Computed values

At the PBE level, Y2TaNbO8 (C2) (+1.2% biaxial strain in the (010) plane) (remark: doubtful) shows a mean electron effective mass of 3.40 electron masses.

At the SevenNet-l3i5 (machine-learned potential) level, In3Na5O4 (Cmmm) (under 5 GPa pressure) shows a volume of 15.6 Å³ per atom.

According to PBEsol, Rb2SiF6 (Fm-3m) (+0.5% uniaxial strain along [111]) has an energy relative to the unstrained cell of 0.022 meV/atom and a uniaxial stress, positive in tension of 0.155 GPa.

At the AM05+U level, Ba2HfPbO6 (P4/mmm) (remark: doubtful: the gap is so narrow that the bands may be inverted) shows a hole mass (harmonic mean over directions) of 1.401 m_e.

At the PBEsol level, NaCl-type mercury(II) telluride shows a formation energy of -0.09 eV per atom. Experiment gives HgTe (F-43m) a formation enthalpy of -7.6 kcal/mol, or -0.165 eV/atom (298 K).

At the r2SCAN level, SnZn3Te4 (P4/mmm) (under 2 GPa pressure) shows a lattice constant a of 4.147 Å, a lattice constant c of 11.55 Å, a density of 6.901 g/cm³, a mean distance to the nearest neighbour of 2.816 Å, a shortest distance from Zn to its first shell of neighbours of 2.773 Å and a longest distance from Zn to its first shell of neighbours of 2.994 Å.

According to PBE, Na2InPb (F-43m) has a density of states within about 0.2 eV of the Fermi level of 0.643 states/eV per atom and a mean Fermi velocity of 6.588 10⁵ m/s.

At the PBE level, LiAu2Sb2 (I4/mmm) (under 0.5 GPa pressure) shows a calculated band gap of 0.00 eV.

At the rev-vdW-DF2 level, Ge2Sc4Se3Te5 (R3m) shows a volume of 28.1 Å³ per atom.

According to PBE+D4, ordered Hg0.5Zn0.5S (P3m1) has a calculated band gap of 0.30 eV.

At the r2SCAN level, ThGa (Pnma) (+1.5% uniaxial strain along [001]) shows a density of states within about 0.4 eV of the Fermi level of 0.826 states/eV per atom, an energy relative to the unstrained cell of 1.985 meV/atom and a uniaxial stress, positive in tension of 1.755 GPa.

According to r2SCAN+D3(BJ), In2Al2AsSb3 (Pmm2) (remark: doubtful: it includes the strain energy of another functional's geometry) has a formation energy of -0.26 eV per atom.

At the PBE+D3(BJ) level, ordered ZrSe1.5Te0.5 (P3m1) (at the lattice parameters of W2Se3Te) shows a density of states within about 0.2 eV of the Fermi level of 0.682 states/eV per atom.

At the HSE06@PBE level, a 2D form of ordered WSe1.5S0.5 (remark: doubtful) shows an electron affinity of 3.11 eV.

According to rSCAN, H2NiO2 (P-3m1) (at 1 GPa) has a largest spin moment on one atom of 1.658 μB. Experimentally, H2NiO2 (beta, brucite type, P-3m1) at ambient pressure has an ordered moment of 2 μB (powder, for Ni, neutron diffraction).

At the rev-vdW-DF2 level, tetradymite-type Sb2SeTe2 (+2.25% (0001) biaxial strain) shows a calculated band gap of 0.00 eV. Experimentally, unstrained Sb2SeTe2 (R-3m) has a band gap of 0.34 eV (296 K, optical transmission).